spinel ZnGa2O4 [Fd-3m] (on the r2SCAN structure) was studied in CAM-B3LYP, where its computed E_g^dir equals 7.77 eV.
chalcopyrite lithium gallium ditelluride [I-42d] (structure relaxed with r2SCAN+rVV10) was studied in r2SCANh, where its computed E_g^dir equals 2.76 eV. In the lab, LiGaTe2 (I-42d) shows a band gap of 2.41 eV (chalcopyrite, single crystal, 298 K).
Within PBE0, Ag2CrO4 [Pnma] (on the r2SCAN structure) is found to have a computed E_g^dir of 3.30 eV.
CsCuS6 [P-1] was studied in PBE+D3, where its computed E_g^dir equals 1.02 eV. Experiment gives it a band gap of 2.2 eV.
zircon-type ZrSiO4 was studied in DFT-HSE06, where its computed E_g^dir equals 6.76 eV.
Ba3V4O13 [C2/c] was studied in HSE06+D3, where its computed E_g^dir equals 4.78 eV.
orthorhombic BaZn2As2 (at the r2SCAN geometry) was studied in r2SCANh, where its computed E_g^dir equals 0.95 eV.
Within B3LYP, rock-salt manganous oxide is found to have a computed E_g^dir of 3.93 eV.
Within DFT-HSE06, CsHoZnTe3 [Cmcm] (remark: 4f levels left out) is found to have a computed E_g^dir of 2.16 eV. In experiments on it, the band gap is 2.12 eV (approximate value).
Na3Sn2ClF6 [R-3c] was studied in B3LYP, where its computed E_g^dir equals 5.03 eV.
Within G0W0 from r2SCAN+U, Mn2ZnAs2 [P-3m1] (at the r2SCAN geometry) is found to have a computed E_g^dir of 1.28 eV.
Within DFT-r2SCAN, antifluorite diberyllium carbide is found to have a computed E_g^dir of 4.61 eV.
monoclinic tungstia [P2_1/c] (at the r2SCAN geometry) was studied in HISS, where its computed E_g^dir equals 3.57 eV. Measurements on WO3 (P21/c) find a smallest direct gap of 3.5 eV (direct optical gap, photoelectrochemical).
Within PBE0, LaCuOTe [P4/nmm] (on the r2SCAN structure) is found to have a computed E_g^dir of 2.87 eV. In the lab, it shows a band gap of 2.31 eV (298 K, bulk sample).
Within DD-RSH-CAM with spin-orbit coupling, alpha-germanium(II) selenide (structure relaxed with r2SCAN+rVV10) is found to have a computed E_g^dir of 1.29 eV. When GeSe (Pnma) is measured, the smallest direct gap is 1.15 eV (single crystal, room-temperature absorption).
Within LC-ωPBE, sulvanite copper niobium selenide (at the r2SCAN geometry) is found to have a computed E_g^dir of 7.28 eV. Experiment gives Cu3NbSe4 (P-43m) a smallest direct gap of 2.45 eV (powder, optical absorption).
orthorhombic ZnSiN2 [Pna21] (on the r2SCAN structure) was studied in G0W0 from r2SCAN, where its computed E_g^dir equals 5.59 eV.
Within G0W0 from PBE, tetragonal trizinc diphosphide (at the r2SCAN geometry) is found to have a computed E_g^dir of 0.99 eV. Experiment gives it a band gap of 1.5 eV (300 K, direct).
Bi2Ga4O9 [Pbam] was studied in RPBE, where its computed E_g^dir equals 3.04 eV. When it is measured, the band gap is 2.75 eV (powder).
Within B3LYP, geikielite (magnesium titanium trioxide) [R-3] (at the r2SCAN geometry) is found to have a computed E_g^dir of 5.58 eV. Measurements on MgTiO3 (R-3) find a band gap of 3.7 eV (298 K).
Within an optimally tuned hybrid with spin-orbit coupling, β-lithium metagallate (at the r2SCAN geometry) is found to have a computed E_g^dir of 6.43 eV. Experimentally, it has a band gap of 5.6 eV (orthorhombic).
CsSbS2 [P2_1/c] (structure relaxed with r2SCAN+rVV10) was studied in r2SCAN0, where its computed E_g^dir equals 3.66 eV.
Fe2GeO4 [Fd-3m] was studied in r2SCANh, where its computed E_g^dir equals 1.57 eV. Experimentally, it has an optical gap of 2.3 eV (spinel, single crystal, approximate, optical absorption edge).
Within PBE0, K2Sn2S5 [C2/c] is found to have a computed E_g^dir of 3.34 eV.
Within revPBE, Bi2ZnB2O7 [Pba2] is found to have a computed E_g^dir of 2.77 eV.
chromium(III) oxide chloride (CrOCl) [Pmmn] was studied in vdW-DF2, where its computed E_g^dir equals 1.36 eV. As measured, CrOCl (Pmmn) has a band gap of 3.2 eV.
body-centered cubic trisilver phosphate (at the r2SCAN geometry) was studied in an optimally tuned hybrid with spin-orbit coupling, where its computed E_g^dir equals 3.36 eV.
Within DFT-HSE06, cadmium orthosilicate (Cd2SiO4) [Fddd] is found to have a computed E_g^dir of 3.32 eV.
Within r2SCAN0, Swarts reagent (SbF3) [Ama2] is found to have a computed E_g^dir of 7.42 eV.
Within HSE06+D3, rock-salt lithium bromide is found to have a computed E_g^dir of 6.60 eV. Measurements on LiBr (Fm-3m) find a band gap of 7.9 eV.
Within HSEsol, dipotassium tetraborate (K2B4O7) [P-1] is found to have a computed E_g^dir of 6.67 eV.
Within HSE06+D3, scacchite (manganous chloride) [R-3m] (remark: D3 may have made this false) is found to have a computed E_g^dir of 5.07 eV.